First-principles data

When a sheet of CdMgCl4 (C2/m) (1 layer) is calculated with PBE+D3(BJ), the electron affinity (EA) is 3.70 eV.
Measurements on In2O3 (Ia-3) find an electron affinity of 4.5 eV. We ran RPBE on the corundum-type indium(III) oxide (0001) surface (9.8 Å film) and found that its electron affinity (EA) is 4.94 eV.
We ran PBEsol on a sheet of titanium diselenide and found that its electron affinity (EA) is 5.69 eV.
When a sheet of PbSnBr₄ (C2/m) (2 layers) is calculated with LDA, the electron affinity (EA) is 4.67 eV.
We ran PBEsol on the Si₂CGe (112̄0) surface (P3m1) (3.4 Å film) and found that its electron affinity (EA) is 4.29 eV.
We ran r²SCAN+D4 on a sheet of ordered InSe₀.₅S₀.₅ (P3̄m1) (2 layers) and found that its electron affinity (EA) is 4.38 eV.
When the ordered In₀.₅Ga₀.₅Sb (112̄0) surface (P3m1) (8.9 Å film) is calculated with PBEsol, the electron affinity (EA) is 3.88 eV.
Experiment gives CdTe (F-43m) an electron affinity of 4.28 eV. When the wurtzite cadmium telluride (112̄0) surface (14.0 Å film) is calculated with revPBE+D3(BJ), the electron affinity (EA) is 3.51 eV.
We ran optB88-vdW on a sheet of ScSbSeTe₂ (Cm) (1 layer) (remark: doubtful) and found that its electron affinity (EA) is 4.76 eV.
We ran LAK on the (001) surface of perovskite MgGeO3 (Pnma) (7.4 Å film) and found that its electron affinity (EA) is 4.49 eV.
In the lab, AlN (wurtzite, P63mc) shows an electron affinity of 1.9 eV (298 K). When the wurtzite aluminum nitride (101̄0) surface (P6₃mc) (8.1 Å film) is calculated with r2SCAN, the electron affinity (EA) is 2.83 eV.
We ran PBE+D4 on the Bi₃SbS₂Te₄ (010) surface (Cm) (6.3 Å film) and found that its electron affinity (EA) is 4.26 eV.
We ran r²SCAN+D3(BJ) on the SrBiO₂Cl (100) surface (Cmcm) (8.5 Å film) and found that its electron affinity (EA) is 3.93 eV.
When the In₃P₂As (100) surface (Imm2) (4.2 Å film) is calculated with LDA, the electron affinity (EA) is 3.88 eV.
When a sheet of ordered SbOBr₀.₅I₀.₅ (P4mm) (1 layer) is calculated with HSE06 (remark: doubtful), the electron affinity (EA) is 4.96 eV.
In experiments on HgTe (F-43m), the electron affinity is 5.5 eV. When the mercury telluride (110) surface (F4̄3m) (9.2 Å film) is calculated with MS2, the electron affinity (EA) is 4.23 eV.
When the yttrium tantalate (100) surface (P2₁) (15.3 Å film) is calculated with r2SCAN, the electron affinity (EA) is 3.62 eV.
We ran HSE06@PBE on a sheet of ordered GaSe₀.₅S₀.₅ (P3m1) (2 layers) (remark: doubtful) and found that its electron affinity (EA) is 3.94 eV.
We ran WC on the ordered Ga₀.₇₅Al₀.₂₅As (112̄0) surface (P3m1) (6.0 Å film) and found that its electron affinity (EA) is 4.45 eV.
When the Al₂GaAs₃ (112̄0) surface (P3m1) (4.0 Å film) is calculated with PBEsol, the electron affinity (EA) is 3.79 eV.
We ran PBE on the Al₂NP (112̄0) surface (P3m1) (7.0 Å film) and found that its electron affinity (EA) is 3.79 eV.
We ran optB88-vdW on a sheet of ordered BiBr₂.₅Cl₀.₅ (remark: doubtful) and found that its electron affinity (EA) is 4.52 eV.
When the ordered ZnS₀.₅Se₀.₅ (112̄0) surface (R3m) (5.8 Å film) is calculated with HSE06@PBE, the electron affinity (EA) is 3.39 eV.
When the (100) surface of matlockite-type SrFBr (P4/nmm) (8.4 Å film) is calculated with revPBE, the electron affinity (EA) is 1.46 eV.